Mo₂NiPd₈ in C2/m, No. 12 by r²SCAN => cell volume per atom 15 A^3/atom
Mn₂PaTaO₈ in Imm2, No. 44 by r²SCAN+U => cell volume per atom 12 A^3/atom
C6H8Ag2N4O6S in P-1 by r²SCAN+rVV10 => cell volume per atom 10 A^3/atom [observed: volume 10.87 Å³/atom (273 K, diffraction)]
Ni2CrSe6 in C2/m by r²SCAN+rVV10 => cell volume per atom 20 A^3/atom
K₃Tl₃AgBr₈ in C2/m, No. 12 by r²SCAN+rVV10 => cell volume per atom 37 A^3/atom
Ti₃CO in C2/c, No. 15 by r²SCAN => cell volume per atom 12 A^3/atom
CrFe6Al3 in P21/m by r²SCAN => cell volume per atom 12 A^3/atom
NiP₃O₉ in Pccn, No. 56 by r²SCAN+U => cell volume per atom 12 A^3/atom
Ba(OH)F in Pmn2₁, No. 31 by r²SCAN => cell volume per atom 17 A^3/atom
IrPt₆Zn in C2/m, No. 12 by r²SCAN => cell volume per atom 15 A^3/atom
Li2CuP2O7 in C2/c by r²SCAN+U => cell volume per atom 12 A^3/atom
Pb₅(PO₄)₃Br in P6₃/m, No. 176 by r²SCAN => cell volume per atom 16 A^3/atom